LaRhSi3 (I4mm) / optB88-vdW / cell volume per atom: 18.4 Å³/atom
Sn3Si3P8 (P-6, #174), at 2 gigapascals / GGA-PBEsol / cell volume per atom: 23.8 Å³/atom
Sn2Au3Pd3 (R-3m, #166) / GGA-PBE / cell volume per atom: 18.1 Å³/atom
MoTiMn2O7 (Cm, #8) / MACE-MPA-0 (machine-learned potential) / cell volume per atom: 14.4 Å³/atom
SnSiGe2 (P3m1) / MACE-MPA-0 (machine-learned potential) / cell volume per atom: 25.4 Å³/atom
cotunnite-type barium dihydride, -2.4% axial strain in the [100] direction / optB88-vdW / cell volume per atom: 18.2 Å³/atom; vs measured: unstrained BaH2 (Pnma): volume 18.54 Å³/atom (diffraction)
Al2NiCo (P21, #4), at 3 gigapascals / GGA-PBEsol / cell volume per atom: 11.7 Å³/atom
La2O3 (lanthanum sesquioxide) (Pbcn, #60) / MACE-MPA-0 (machine-learned potential) / cell volume per atom: 17.3 Å³/atom; vs measured: La2O3 (Ia-3): volume 18.62 Å³/atom (diffraction)
Na3AsP2H18 (P-3m1, #164), -0.75% (10-10) biaxial strain / PET-MAD-S 1.6 (machine-learned potential) / cell volume per atom: 9.1 Å³/atom
MgGeO2 (P4mm) / rev-vdW-DF2 / cell volume per atom: 15.3 Å³/atom
MnCo2Ni (Pmm2) / PET-OMat-S (machine-learned potential) / cell volume per atom: 11.0 Å³/atom
Zn3P2 (trizinc diphosphide) (Pn-3m, #224), at 4 gigapascals / GGA-PBE / cell volume per atom: 17.7 Å³/atom; vs measured: Zn3P2 (P42/nmc) at ambient pressure: volume 18.59 Å³/atom (diffraction)
Sn2ZnNa6 (C2/m, #12), -0.8% (010) biaxial strain / GGA-PBEsol / cell volume per atom: 27.1 Å³/atom; vs measured: unstrained Sn2ZnNa6 (C2/m): volume 28.26 Å³/atom (293 K, diffraction)
CdCaGeP2 (P63mc, #186), +2% axial strain in the [11-20] direction / SevenNet-l3i5 (machine-learned potential) / cell volume per atom: 24.0 Å³/atom
MnNi3Al2 (P4/mmm) / PET-OMat-S (machine-learned potential) / cell volume per atom: 12.1 Å³/atom
Co6Nb7 μ phase, +1% (0001) biaxial strain / PET-MAD-S 1.6 (machine-learned potential) / cell volume per atom: 14.4 Å³/atom
EuFe9Ga2 (I41/amd) / PBE+U / cell volume per atom: 14.1 Å³/atom
Ta2LuLaO8 (P2, #3) / MACE-MPA-0 (machine-learned potential) / cell volume per atom: 13.3 Å³/atom
Al2SeS (R3m, #160), at 4.5 gigapascals / PBE+D3(BJ) / cell volume per atom: 20.7 Å³/atom
Sn2CuAu (P3m1, #156), -3.6% (0001) biaxial strain / CHGNet 0.3.0 (machine-learned potential) / cell volume per atom: 21.1 Å³/atom
C15 V2Zr / SevenNet-0 (machine-learned potential) / cell volume per atom: 16.6 Å³/atom; vs measured: volume 17.09 Å³/atom (diffraction)
Ti2IrCo2Al (Amm2), +1.5% biaxial strain in the (100) plane / vdW-DF-cx / cell volume per atom: 13.5 Å³/atom
AlGaN2 (P3m1, #156), -1% (0001) biaxial strain / PET-OMat-S (machine-learned potential) / cell volume per atom: 11.0 Å³/atom
PtCo3Fe4 (P4/mmm, #123) / GGA-PBEsol / cell volume per atom: 11.7 Å³/atom